Within PET-MAD-S 1.6 (machine-learned potential), Ti₈C₂SeS in C222, no. 21 is found to have a K0 of 119 GPa. zirconium germanate in Cmmm, no. 65 was studied in PBEsol, where its K0 equals 218 GPa. When ZrGeO4 (I41/a) is measured, the bulk modulus is 238 GPa (high-pressure angle-dispersive powder X-ray diffraction). MgScSe₂I in I4̄m2, no. 119 was studied in PBEsol, where its K0 equals 44 GPa. Within PET-OMat-S+D3(BJ) (machine-learned potential), Zn₆P₃Br₂Cl in P31m, no. 157 is found to have a K0 of 35 GPa. Within PBE, PtNiAl3 in P3m1 is found to have a K0 of 140 GPa. Ga5P2As3 in Cm was studied in MACE-MPA-0 (machine-learned potential), where its K0 equals 73 GPa. Mg₂Zn₂TeSe₃ in R3m, no. 160 was studied in PBEsol, where its K0 equals 50 GPa. tungsten molybdenum silicide (WMoSi₄) in C2/m, no. 12 was studied in PBE, where its K0 equals 212 GPa. intermetallic Ta₂WMo₂ in C2/m, no. 12 was studied in EAM (force field), where its K0 equals 245 GPa. Within r2SCAN, corundum-type gallium(III) oxide is found to have a K0 of 235 GPa. Experimentally, it has a bulk modulus of 220 GPa (powder, synchrotron X-ray diffraction in a diamond-anvil cell). Pb₄SeS₃ in Pm3̄m, no. 221 was studied in PET-OMat-S (machine-learned potential), where its K0 equals 48 GPa. α-aluminum oxide in R3̄c, no. 167 was studied in PBEsol+D3(BJ), where its K0 equals 243 GPa. When Al2O3 (R-3c) is measured, the bulk modulus is 255 GPa. Within PBEsol, tantalum niobium phosphide (TaNbP₂) in Pc, no. 7 is found to have a K0 of 211 GPa. intermetallic Ca₃La₃CdPb in R3̄m, no. 166 was studied in r2SCAN, where its K0 equals 31 GPa. ZrSiC₂ in P6₃mc, no. 186 was studied in PET-OMAD-S (machine-learned potential), where its K0 equals 160 GPa. HfSnGe₂Si₂N₈ in P1, no. 1 was studied in PET-OMAD-S (machine-learned potential), where its K0 equals 156 GPa. Within PET-OMAD-S+D3(BJ) (machine-learned potential), InAlPAs in Pmm2, no. 25 is found to have a K0 of 72 GPa. Bi4O4TeSe in Cmmm was studied in PBEsol, where its K0 equals 83 GPa. In₃PSb₂ in Imm2, no. 44 was studied in PET-OMat-S (machine-learned potential), where its K0 equals 43 GPa. Within PET-OMAD-S (machine-learned potential), sodium yttrium zinc nitride (NaYZnN₂) in I4mm, no. 107 is found to have a K0 of 89 GPa. Within PET-OMat-S (machine-learned potential), In₂B₂AlSb₅ in C222₁, no. 20 is found to have a K0 of 55 GPa. Within PET-OMat-S (machine-learned potential), Sr₄H₄BrCl₃ in I4mm, no. 107 is found to have a K0 of 36 GPa. SnSi₂Ge₃ in P3m1, no. 156 was studied in PET-OMAD-S (machine-learned potential), where its K0 equals 64 GPa. Within PET-MAD-S 1.6 (machine-learned potential), Ga₄Sb₃P in P4̄3m, no. 215 is found to have a K0 of 54 GPa. HfSnS2Se2 in Pm was studied in PET-OMat-S+D3(BJ) (machine-learned potential), where its K0 equals 36 GPa. titanium ruthenium oxide (TiRuO₄) in I4₁md, no. 109 was studied in PBEsol, where its K0 equals 255 GPa. Within MACE-MPA-0 (machine-learned potential), hafnium tantalum carbide (HfTa₇C₅) in R3m, no. 160 is found to have a K0 of 257 GPa. AgMg₂GaSe₂S₂ in Pmn2₁, no. 31 was studied in PET-MAD-S 1.6 (machine-learned potential), where its K0 equals 54 GPa. Within SevenNet-l3i5 (machine-learned potential), Al₆As₅P in P31m, no. 157 is found to have a K0 of 69 GPa. CsCl-type ScRu was studied in PET-OMat-S (machine-learned potential), where its K0 equals 137 GPa. Within MACE-MPA-0 (machine-learned potential), HfTi₂Nb₃CN₅ in Cm, no. 8 is found to have a K0 of 261 GPa. titanium vanadium silicide (TiVSi₂) in Immm, no. 71 was studied in PET-OMat-S (machine-learned potential), where its K0 equals 149 GPa.